Calculated properties

At the PBE level, a neutral As vacancy (next to 4 Al) in InAl3As4 (Amm2) (32-atom cell) (remark: doubtful: the moment doesn't fit the electron count, so bands are partly filled on this k-mesh) shows a net spin magnetic moment per cell of 0.797 μB and a largest local magnetic moment (spin contribution) of 0.060 μB. According to PBEsol, a (010)-oriented surface of TaWGeSi3 (Amm2) (thickness t = 6.9 Å) has an avg. NN distance r_NN of 2.574 Å, a film thickness (nucleus to nucleus) of 4.900 Å and a minimum nearest-neighbour distance of 2.516 Å. According to PET-MAD-S 1.6 (machine-learned potential), Ta2AsP (P-6m2) has a volume per atom of 17 Å3/atom. According to PBE, a (111)-oriented film of Au (~7 Å thick, outermost Au replaced by Fe) has a magnetization M of 2.0 μB/atom. At the PBE level, a Zn-on-Ni substitution in V3Co2NiSi3 (P3m1) (substituted fraction x = 1/4) shows a substitution energy E_sub of 2.2 eV. According to PBE+D3(BJ), β-TeO2 (Pbca) has an a of 5.405 Å, a unit cell dimension b of 5.709 Å, a c-axis lattice parameter of 11.82 Å, a mass density of 5.815 g/cm^3, an avg. NN distance r_NN of 1.940 Å and a mean interlayer spacing ⟨d⟩ of 5.909 Å. Experimentally, it has a = 5.464, b = 5.607, c = 12.035 Å (diffraction, on the paper's own axes) and a density of 5.9 g/cm³ (tellurite, specific gravity of mineral). According to r2SCAN+D3(BJ), AgNO2 (Imm2) has a theoretical largest gap near E_F of 1.337 eV and a theoretical electronic gap between occupied and empty levels of 1.337 eV. At the HSE06@PBE level, a sheet of SnO (Pmn21) (2 layers) shows an electron affinity χ of 2.9 eV. Experiment gives SnO (P4/nmm) an electron affinity of 3.8 eV (printed film about 4 nm thick, UPS). At the PBEsol level, a two-dimensional crystal of BiSb3Se6 shows an electron affinity χ of 5.0 eV. According to Stillinger-Weber (force field), Zn5S2Te3 (R3m) has a volume per atom of 25 Å3/atom. At the PBEsol level, a (100)-oriented surface of Ni2InSb (Pmn21) (thickness t = 3.8 Å) shows a density of electronic states g(E) within roughly 0.2 eV on either side of the Fermi level of 0.736 states/eV per atom. According to PBE, Tl3AsSeS2 (Cm) has an E_f of -0.3 eV per atom. According to PBE+D3(BJ), a two-dimensional crystal of HfZrTaSe6 (Cm) (1 ML) has an E_f of -1.0 eV per atom. According to MACE-MPA-0 (machine-learned potential), LuGaAl6O12 (R3) has an E_f of -3.1 eV per atom. At the PBEsol level, TiGaO3 (R3c) shows a mass density of 5.417 g/cm^3, an avg. NN distance r_NN of 1.940 Å, an a of 5.086 Å, a c-axis lattice parameter of 13.60 Å and a mean separation ⟨d⟩ between gallium and its 6 closest neighbors of 2.037 Å. At the r2SCAN level, a Cl-on-S substitution in MoVS2Se2 (P-6m2) (Cl doping level: 25%) shows a density of electronic states g(E) within roughly 0.4 eV on either side of the Fermi level of 0.187 states/eV per atom, a degree of spin polarisation around E_F of -25.79 %, a net spin magnetic moment per cell of 0.868 μB and a largest local magnetic moment (spin contribution) of 0.879 μB. At the r2SCAN+rVV10 level, a two-dimensional crystal of BiSbSeTe2 (C2/m) (2-layer) shows an ionization energy of 5.0 eV. According to PBEsol, TaNb3C2N2 (Pm) has an a of 5.160 Å, a unit cell dimension b of 2.979 Å, a c-axis lattice parameter of 5.697 Å and a cell angle beta (conventional cell) of 90.08 degrees. According to r2SCAN, LuZrPtAu3 (Cm) (remark: doubtful: it includes the strain energy of another functional's geometry) has an E_f of -0.9 eV per atom. At the LDA level, a sheet of alpha-GeSe (Pnma) (2 layers) shows an ionization energy of 4.8 eV. As measured, GeSe (orthorhombic (GeS-type, Pnma)) has an ionisation energy of 5.47 eV (photoemission). At the PBE level, a (110)-oriented surface of body-centered cubic Mo (thickness t = 13.2 Å) (remark: doubtful: it includes the strain energy of another functional's geometry) shows a surface energy per unit area of 2.9 J/m². When Mo (Im-3m) is measured, the mean surface energy is 1.96 J/m² (at melting point). At the HSE06 level, the (11-20) surface of SnSi5 (P3m1) (6.0 Å film, hydrogen-capped) shows a theoretical min. direct gap of 2.140 eV. At the PBE level, a neutral Ga-on-Y antisite defect in YCoGa5 (P4/mmm) (28-atom supercell) shows an avg. 1NN radial relaxation around the defect (+ outward, − inward) of -0.050 Å and a maximum atomic displacement in the host lattice of 0.075 Å. At the PBE level, a (001)-oriented surface of C49 HfGe2 (thickness t = 7.4 Å) (remark: doubtful: it includes the strain energy of another functional's geometry) shows a surface energy per unit area of 1.1 J/m².